Experiment gives Ho (P63/mmc) a C33 of 79.6 GPa (hexagonal, single crystal, 298 K) and a C44 of 25.9 GPa (single crystal). With vdW-DF3-opt2, we obtain for hcp Ho [P63/mmc] an elastic modulus C33 of 91.7 GPa, an elastic modulus C44 of 26.9 GPa and an elastic modulus C66 of 27.0 GPa. In experiments on Fe3Sn2 (R-3m), the ordered moment is 2.1 μB (single crystal, for Fe, 5 K, saturation magnetization per Fe). Calculations on kagome Fe3Sn2 with optB88-vdW yield a local spin moment on Fe of 2.13 Bohr magnetons. When Ba2YbTaO6 (Fm-3m) is measured, the volume is 14.77 Å³/atom (diffraction). Calculations on Ba2YbTaO6 [Fm-3m] with RPBE yield a V/N of 15.6 Å³/atom. As measured, BaYb2CuO5 (Pnma) has a = 12.065, b = 5.615, c = 7.057 Å (diffraction, on the paper's own axes). With r2SCAN+D3, we obtain for BaYb2CuO5 [Pnma] a cell parameter a of 11.987 Å, a unit cell dimension b of 5.578 Å and a c-axis lattice parameter of 7.044 Å. With B3LYP, we obtain for EuPd2Si2 [I4/mmm] a local spin moment on Eu of 6.88 Bohr magnetons. In experiments on ZrAl3 (I4/mmm), the volume is 17.34 Å³/atom (diffraction). With BLYP, we obtain for tetragonal ZrAl3 a V/N of 18.1 Å³/atom. Experimentally, Zn2Te3O8 (C2/c) has a formation enthalpy of -1722 kJ/mol (powder, 298.15 K, acid-solution calorimetry in 5 N HCl). With B3LYP, we obtain for Zn2Te3O8 [C2/c] (remark: it relaxed far from the starting structure) a formation enthalpy of -1.20 eV/atom. In experiments on SbTeI (C2/m), a = 13.698, b = 4.229, c = 9.191 Å (monoclinic, single crystal, single-crystal XRD, on the paper's own axes). With vdW-DF2, we obtain for SbTeI [C2/m] a cell parameter a of 14.418 Å, a unit cell dimension b of 4.472 Å, a c-axis lattice parameter of 9.859 Å and an angle between the a and c axes of 128.14 deg. Calculations on LaNi12B6 [Cmc21] with vdW-DF2 yield a formation enthalpy of -0.29 eV/atom. Calculations on layered monoclinic GeS2 (using the r2SCAN-rVV10 relaxed structure) with r2SCAN0 yield a theoretical lowest direct bandgap of 4.42 eV. Experimentally, Cs2MgGe3Se8 (P212121) has a = 7.663, b = 12.724, c = 17.772 Å (293 K, diffraction, on the paper's own axes). With SCAN, we obtain for Cs2MgGe3Se8 [P212121] a cell parameter a of 7.721 Å, a unit cell dimension b of 13.001 Å and a c-axis lattice parameter of 17.946 Å. Calculations on Er2CdS4 [Fd-3m] with BEEF-vdW yield a formation enthalpy of -1.72 eV/atom. Calculations on tetragonal CeVO4 [I41/amd] with r2SCAN+D3 yield a net magnetization of 0.17 μB per atom. With revPBE, we obtain for cubic BSb a V/N of 18.6 Å³/atom. In experiments on SrSO4 (Pnma), a = 8.354, b = 5.346, c = 6.867 Å (single crystal, single-crystal X-ray diffraction, on the paper's own axes). Calculations on celestine (SrSO4) [Pnma] with optB86b-vdW yield a cell parameter a of 8.362 Å, a unit cell dimension b of 5.347 Å and a c-axis lattice parameter of 6.883 Å. Experiment gives ZnGa2S4 (I-4) a = 5.274, c = 10.44 Å (thiogallate). With AM05, we obtain for defect chalcopyrite ZnGa2S4 [I-4] a cell parameter a of 5.296 Å and a c-axis lattice parameter of 10.382 Å. Experiment gives CuCl2 (C2/m) a = 6.904, b = 3.3, c = 6.824 Å (298 K, powder X-ray diffraction, on the paper's own axes). With PBE, we obtain for tolbachite (CuCl2) a cell parameter a of 7.898 Å, a unit cell dimension b of 3.300 Å, a c-axis lattice parameter of 7.907 Å and an angle between the a and c axes of 124.54 deg. Measurements on MnS2 (Pa-3) find a bulk modulus of 76 GPa (hauerite, static compression). With PBE+D3, we obtain for hauerite (MnS2) [Pa-3] a bulk elastic modulus of 153 GPa. Experimentally, NaI (Fm-3m) has a volume of 33.90 Å³/atom (diffraction). With AM05, we obtain for rock-salt NaI a V/N of 34.5 Å³/atom. In the lab, CdS (P63mc) shows a static permittivity of 10 (hexagonal, at 1 MHz). Calculations on wurtzite CdS [P63mc] with HSE06+D3 yield an εs of 8.2. Measurements on KCl (Fm-3m) find a bulk modulus of 17.4 GPa (NaCl structure, 298 K, adiabatic). Calculations on KCl with r2SCAN+D4 yield a bulk elastic modulus of 20 GPa. Measurements on PdCrO2 (R-3m) find an ordered moment of 2.2 μB (for Cr, at 2 K, by neutron diffraction, on a single crystal). With PBE+U, we obtain for PdCrO2 [R-3m] a local spin moment on Cr of 2.43 Bohr magnetons. As measured, Os2Si3 (Pbcn) has a volume of 13.74 Å³/atom (diffraction). Calculations on Os2Si3 [Pbcn] with MS2 yield a V/N of 13.9 Å³/atom. Calculations on D03 Fe3Ga [Fm-3m] with B3LYP yield a formation enthalpy of 0.00 eV/atom.